First-principles data

formula; symmetry; case; experimental value; theory; volume [Å³ per atom]
PbSi3O8; Immm; -; -; PET-OMAD-S (machine-learned potential); 9.4
rock-salt LaSb; -; -; volume = 34.17 Å³/atom (diffraction); MS2; 34.1
rhombohedral ordered Mg0.5Zn0.5Se; R-3m; -; -; PBEsol; 19.3
tetragonal AlBN2; P-4m2; -; -; PBEsol; 8.0
cubic ordered CdSe0.75S0.25; P-43m; -; -; PBEsol; 27.3
c-BN; -; +0.5% biaxial strain in the (111) plane; unstrained BN (F-43m): volume = 5.91 Å³/atom (diffraction); SevenNet-0 (machine-learned potential); 6.0
AlB2-type TiB2; P6/mmm; -; volume = 8.59 Å³/atom (diffraction); PBEsol; 8.4
trigonal AlScYN3; P3m1; -1% biaxial strain in the (0001) plane; -; PW91; 11.3
diamond cubic Si; Fd-3m; at 6 GPa; Si (Fd-3m) at ambient pressure: volume = 20.02 Å³/atom (diffraction); PBEsol; 19.0
tetragonal PtS; P42/mmc; -; volume = 18.36 Å³/atom (diffraction); PBEsol; 18.3
trigonal Al2RhTi; P3m1; -; -; PET-MAD-S 1.6 (machine-learned potential); 15.3
orthorhombic CaCl2; Pnnm; -; volume = 28.09 Å³/atom (diffraction); PBEsol; 27.3
cubic Ga2Hg; Fm-3m; -; -; r2SCAN; 21.9
D022 Al3Ti; I4/mmm; -; -; r2SCAN; 15.6
wurtzite Si0.5Ge0.5; P63mc; -1.6% biaxial strain in the (0001) plane; -; GFN1-xTB (tight binding); 22.6
L12 LaPd3; Pm-3m; -; volume = 18.98 Å³/atom (diffraction); r2SCAN; 18.5